{"compound": "MoWS2Se2", "space_group": "P3m1", "method": "GFN1-xTB (tight binding)", "remark": "doubtful: it relaxed to a cell whose proportions differ from the given one's by over 8%", "average volume per atom [Å3/atom]": 18.1}
{"compound": "LiBaP", "space_group": "P-62m", "system": "+2.4% biaxial strain in the (0001) plane, other dimensions held", "method": "PBEsol", "remark": "doubtful", "mean high-frequency relative permittivity": 9.047}
{"compound": "HfFe6Ge6", "space_group": "P6/mmm", "system": "spins antiparallel between neighbouring (0001) planes", "method": "PBE", "N(E) within ~0.4 eV of EF [states/eV per atom]": 0.831, "largest local magnetic moment (spin contribution) [Bohr magnetons]": 1.574, "observed": "HfFe6Ge6 (P6/mmm): ordered moment 1.9 μB (for Fe, powder neutron diffraction at low temperature)"}
{"compound": "Zr4SSeTe6", "system": "sheet", "method": "r²SCAN+D3(BJ)", "N(E) within ~0.2 eV of EF [states/eV per atom]": 0.190}